At the r²SCAN level, Al1 Pt4 Sc1 in P4/mmm, No. 123 shows a decomposition energy (negative if stable) of -26 meV atom⁻¹ and a N(E$_F$) of 0.18 per eV per atom.
At the r²SCAN level, N4 S1 U5 in P6$_3$/mmc, No. 194 (remark: the magnetic order is undecided) shows a magnetic moment of 0.3 Bohr magnetons per atom.
At the PBE level, PdSeO3 in P21/m shows a mean atomic volume of 17 Å^3/atom. When it is measured, the volume is 15.14 Å³/atom (193 K, diffraction).
According to r2SCAN+rVV10, CsRbBr2 in P4/mmm has a mean atomic volume of 36 Å^3/atom.